PBE gives the (100) facet of ordered Sc0.8Al0.2N (C2/m) (13.6 Å film) an E_surf of 3.3 J m-2. r2SCAN predicts that the neutral Cu interstitial (Cu_{i}) in La2Y2Lu2O9 (P3m1) (45-atom cell) has a computed energy separation between the highest filled and lowest empty states of 0.330 eV. PBE gives a (100) slab of TiAl4 (about 11 Å thick ({210} on the underlying cubic axes)) a density of states within about 0.2 eV of the Fermi energy of 0.550 states/eV per atom. PBEsol predicts that a neutral Si-on-Ge antisite (Si_{Ge}) (site 1 of 6) in SnSi2Ge3 (P1) (24-atom cell) has a mean radial displacement of the defect's first coordination shell (positive outward) of -0.035 Å and a largest atomic shift in the host crystal of 0.040 Å. LDA gives a neutral Zn vacancy in LiRuZn2 (Fm-3m) (32-atom cell) a density of states within about 0.4 eV of the Fermi energy of 0.577 states/eV per atom. PBEsol gives Ga substituting for Si in 2H-SiC (P63mc) (under -0.75% of biaxial strain in the (0001) plane, 1 in 18) a ΔE_sub of 2.6 eV. PBE+D3(BJ) predicts that CdI2-type cobalt dioxide has a unit-cell edge length a of 2.815 Å, a c of 4.340 Å, a ρ of 5.069 g/cm^3, a mean nearest-neighbour distance of 1.876 Å and an average layer-to-layer distance of 4.340 Å. When it is measured, a = 2.82, c = 4.238 Å (X-ray powder diffraction). PBE predicts that PbSi4CGe4 (Imm2) (remark: doubtful) has a density of states within about 0.4 eV of the Fermi energy of 0.154 states/eV per atom. r2SCAN predicts that the (010) facet of RuNiGeSi (Pmn2_1) (11.0 Å film) has a workfunction of 4.5 eV. PBEsol+D3 predicts that the (11-20) facet of ordered Mg0.25Zn0.75S0.5Se0.5 (P3m1) (4.0 Å film) has an IP of 6.1 eV. PBEsol predicts that a B atom occupying a C lattice site (B_{C}) in Ti5C2N3 (R-3m) (16.7% B) has a unit-cell edge length a of 3.006 Å, a c of 36.86 Å, an avg. dopant–NN distance (6 neighbors) of 2.158 Å and an atomic volume change ΔΩ/Ω0 of 0.743 %. r2SCAN predicts that a neutral Y-on-Mg antisite (site 1 of 2) in C14 Mg2Y (P63/mmc) (36-atom cell) has a largest atomic shift in the host crystal of 0.090 Å. PBE predicts that GaAl5N6 (R3) has a computed widest band gap in the vicinity of the Fermi level of 3.595 eV and a computed energy separation between the highest filled and lowest empty states of 3.595 eV. PBE gives Sr6N2BiSb (Fm-3m) a bulk modulus K of 45 GPa. PBE0@PBE gives the (100) facet of Si3GeSn2 (I-4m2) (6.2 Å film, hydrogen-capped) a computed band gap of 2.3 eV. PBEsol gives the (110) facet of Mg2SnZnO4 (I4mm) (10.9 Å film) a mean nearest-neighbour distance of 2.021 Å, a distance between the top and bottom atomic planes of the slab of 10.19 Å and a minimum atomic pair distance r_min of 1.925 Å. PBEsol gives the (11-20) facet of hexagonal MnCoGe (8.2 Å film) a density of states within about 0.2 eV of the Fermi energy of 0.870 states/eV per atom, a spin polarisation near the Fermi level of -15.27 % and a largest local spin magnetic moment μ_spin of 3.176 μB. PET-OMAD-S (machine-learned potential) predicts that WVO4 (Cmmm) (remark: without LO-TO splitting) has a highest-frequency Γ mode without LO–TO splitting of 704 cm^-1. rigid-ion Morse (force field) gives the (001) facet of Mg2ZnO3 (Immm) (17.9 Å film) an E_surf of 2.0 J m-2. r2SCAN predicts that a neutral vacancy on the Te sublattice (V_{Te}) (site 1 of 3) in ordered MoS1.25Te0.75 (P3m1) (36-atom cell, from the pure elements) (remark: doubtful: it includes the strain energy of another functional's geometry) has a formation energy of 1.6 eV. PET-OMat-S (machine-learned potential) gives the (010) facet of ordered NiGe0.5Si0.5 (Pmc2_1) (17.3 Å film) an E_surf of 1.8 J m-2. EAM (force field) gives the (001) facet of ordered W0.5Mo0.5 (P2_1/m) (15.6 Å film) an E_surf of 2.5 J m-2. PBE predicts that ordered Ga0.2Al0.8P0.8As0.2 (Cm) has a reciprocal of the direction-averaged inverse hole effective mass of 0.300 mₑ, a Voigt–Reuss–Hill shear modulus of 46.21 GPa, a VRH Young's modulus of 115.9 GPa, a ν_VRH of 0.254 and an estimated Vickers hardness (empirical correlation) of 6.978 GPa. MEAM (force field) predicts that the (100) surface of PtCu6 (C2/m) (12.9 Å film) has an E_surf of 1.3 J m-2. PBE+D3(BJ) gives a neutral As-on-Al antisite (As_{Al}) (next to 1 As and 3 Bi) in Al2AsBi (P3m1) (36-atom cell) (remark: doubtful) a total magnetic moment per cell of 0.242 μB and a largest local spin magnetic moment μ_spin of 0.066 μB. PBEsol gives Ta3NbC4 (Cmmm) a density of states within about 0.4 eV of the Fermi energy of 0.323 states/eV per atom. PBE gives a N atom occupying an O lattice site (N_{O}) in CdFeO2 (R-3m) (25% N) a density of states within about 0.4 eV of the Fermi energy of 0.717 states/eV per atom, a spin polarisation near the Fermi level of -64.31 %, a total magnetic moment per cell of 7.743 μB and a largest local spin magnetic moment μ_spin of 3.692 μB. PBE predicts that FeB-type TiSi (Pnma) (remark: doubtful: it includes the strain energy of another functional's geometry) has a formation energy from the elements of -0.8 eV atom⁻¹. When TiSi (Pnma) is measured, the formation enthalpy is -39.2 kcal/mol, or -0.85 eV/atom (298 K). r2SCAN+D3(BJ) predicts that a neutral N vacancy (next to 4 Sc and 2 Y) in YSc3AlN5 (Cm) (50-atom cell, from the pure elements) (remark: doubtful: it includes the strain energy of another functional's geometry) has a formation energy of 4.2 eV. PBE+D3(BJ) predicts that an In atom occupying a Mo lattice site (In_{Mo}) in TaMoS2Se2 (P-6m2) (1 in 4) has a density of states within about 0.4 eV of the Fermi energy of 0.591 states/eV per atom. PBE gives a K atom occupying a Ba lattice site (K_{Ba}) in BaMn2Sb2 (I4/mmm) (1 in 5) (remark: doubtful) a total magnetic moment per cell of 0.001 μB and a largest local spin magnetic moment μ_spin of 3.590 μB. PET-MAD-S 1.6 (machine-learned potential) predicts that ordered Cs0.75Rb0.25BaI3 (Pm) has a formation energy from the elements of -2.1 eV atom⁻¹.